Calculated properties

[DSH] Ba3Lu4O9 (R32), +5.4% shear strain between [11-20] and [1-100]: calculated Eg (direct) = 6.008 eV; vs experimental value: unstrained Ba3Lu4O9 (R3): band gap = 5.64 eV (powder, diffuse reflectance)
[DFT-HSE06] Hf2Al (P-62m), on the lattice of Ti2Al: calculated Eg = 0.00 eV
[DFT-PBEsol] cubic CuNiP (F-43m, #216): elastic constant C44 = 67.88 GPa, Poisson's ratio (Voigt–Reuss–Hill average) = 0.345, speed of sound (longitudinal, polycrystalline) = 6.073 km s⁻¹, aggregate shear-wave velocity VS = 2.957 km s⁻¹, Debye temperature (elastic) = 428.2 K
[DFT-PBEsol] wurtzite cadmium oxide (P63mc, #186): average volume per atom = 16.1 Å³/atom; vs experimental value: CdO (Fm-3m): volume = 12.95 Å³/atom (diffraction)
[DFT (LDA)] tetragonal Ca5Sb2OTe (P4/mmm, #123): average volume per atom = 25.5 Å³/atom
[DFT-PBEsol] MgBeZn2Se4 (P3m1): Debye temperature (elastic) = 279.4 K
[WC] Ti6Zn4AlCd (C2/m): near-Fermi-level density of states (DOS, window half-width ≈ 0.4 eV) = 0.988 states/eV per atom, spin polarization near EF = -5.23 %, largest local spin magnetic moment μ_spin = 0.230 μB
[DFT-PBEsol] tetragonal GeSi2 (I41/amd, #141), +2.4% (001) biaxial strain, out-of-plane dimension fixed: calculated Eg (direct) = 0.226 eV
[DFT-PBEsol] hexagonal LiICl2 (P63/mmc, #194) (remark: without LO-TO splitting): highest phonon wavenumber at q = 0 (without LO–TO splitting) = 298 cm-1
[vdW-DF2] BeZn4S3Se2 (R3m): harmonic mean of the directional hole effective masses = 0.342 m_e
[DFT-HSE06] monoclinic CoNiCu10 (C2/m, #12): net magnetization = 0.17 μ_B/atom
[optB88-vdW] tetragonal Hf2ZrCN2 (I4/mmm, #139): calculated Eg = 0.00 eV